| Crystal | Symmetry | Case | expt. | Theory | Result |
|---|---|---|---|---|---|
| Cu₄Nd₃Ge₄ | No. 71 | - | - | r2SCAN meta-GGA | density 7.86 g/cm³; energy above competing phases 15 meV/atom; states at Fermi level 0.21 per eV per atom |
| In₄Sb₂S₉ | No. 11 | (101)-oriented surface | - | HSE06, as a correction to r2SCAN+rVV10 | ionisation energy by HSE06 5.68 eV; electron affinity by HSE06 at the most stable face 3.47 eV |
| α-MgSO₄ | - | - | volume 11.03 Å³/atom (300 K, diffraction) | HSEsol | volume 10.9 Å³ per atom |
| Pt₂Zr₄N | No. 227 | - | - | r2SCAN meta-GGA | formation energy -1.31 eV per atom |
| Fe₃ZrGe₂ | No. 59 | - | - | r2SCAN meta-GGA | formation energy -0.29 eV per atom |
| Pb2O(SO4) | C2/m | - | formation enthalpy -1182 kJ/mol (298 K) | r2SCAN meta-GGA | formation energy -1.52 eV per atom |
| Zr2Zn3Al | R-3m | (0001) surface | - | r2SCAN meta-GGA | adsorption energy of whole CH4 in r2SCAN -0.26 eV |
| Cu₁₆Ni₄₇Na | No. 139 | - | - | r2SCAN meta-GGA | volume 10.8 Å³ per atom |